Computed values

compound & symmetry & method & remark & energy of formation [eV per atom] & measured \\
\hline
PbTiSe$_{3}$ & P4mm & MACE-MPA-0 (machine-learned potential) & - & -0.75 & - \\
half-Heusler LiZnAs & - & DFT-PBEsol & - & -0.49 & - \\
K2PdBr4 & P4/mmm & DFT-r2SCAN & - & -1.45 & formation enthalpy = -908.8 kJ/mol \\
CdZn$_{3}$O$_{4}$ & P$\bar{4}$3m & MS2 & doubtful: it includes the strain energy of another functional's geometry & -1.23 & - \\
Zr$_{2}$HfN$_{3}$ & P$\bar{3}$m1 & DFT-PBEsol & - & -1.92 & - \\
AlB2-type ScB$_{2}$ & - & DFT-PBEsol & - & -0.89 & formation enthalpy = -1.06 eV/atom (298 K, solute-solvent drop calorimetry) \\
H-phase Ti$_{2}$CAl & - & PET-MAD-S 1.6 (machine-learned potential) & - & -0.83 & - \\
K$_{2}$PdF$_{4}$ & P4/mmm & PET-MAD-S 1.6 (machine-learned potential) & - & -2.41 & - \\
NbAl2Ir & P4/mmm & DFT-r2SCAN & - & -0.58 & - \\
Na$_{4}$HF$_{3}$ & Pm$\bar{3}$m & DFT-PBEsol & - & -2.09 & - \\
zinc blende ZnTe & - & PET-OMat-S (machine-learned potential) & - & -0.48 & formation enthalpy = -120 kJ/mol (zincblende (B3), 298 K) \\
In$_{2}$AlSbAs$_{2}$ & I$\bar{4}$m2 & DFT-r2SCAN & - & -0.37 & - \\
NbV3Fe4Sb4 & P-43m & DFT-PBEsol & - & -0.30 & - \\
MgCdSe$_{2}$ & P3m1 & PET-MAD-S 1.6 (machine-learned potential) & - & -1.12 & - \\
tetragonal HfH$_{2}$ & - & DFT-PBEsol & - & -0.58 & formation enthalpy = -132 kJ/mol \\
GaAl$_{2}$P$_{3}$ & P3m1 & DFT-PBEsol & - & -0.52 & - \\